Calculations on tapiolite-(Mn) (manganese tantalate) with derived from a Pourbaix diagram (r2SCAN+rVV10, with tabulated energies of ions and oxides) yield a largest driving force per Mn atom to decompose in water at pH 0 from 1.23 to 1.8 V of 2.29 eV. Calculations on huebnerite manganese tungstate with derived from a Pourbaix diagram (r2SCAN+U, with tabulated energies of ions and oxides) yield a largest driving force per Mn atom to decompose in water at pH 0 from 1.23 to 1.8 V of 2.09 eV.